Simulation summary

cubic strontium fluoride (Fm3̄m), -0.8% isotropic strain within the (001) plane by PET-OMat-S (machine-learned potential) => volume per atom 17 Å3/atom [experimental value: unstrained SrF2 (Fm-3m): volume = 16.26 Å³/atom (diffraction)]
α-CsCl (Pm-3m) by PBEsol => volume per atom 34 Å3/atom [experimental value: volume = 34.84 Å³/atom (diffraction)]
BeZnSeTe (R3m), -1% isotropic strain within the (0001) plane by LDA => volume per atom 21 Å3/atom
rock-salt CaTe (Fm-3m), -1% biaxial strain in the (001) plane by PBEsol => volume per atom 31 Å3/atom [experimental value: unstrained CaTe (Fm-3m): volume = 31.93 Å³/atom (diffraction)]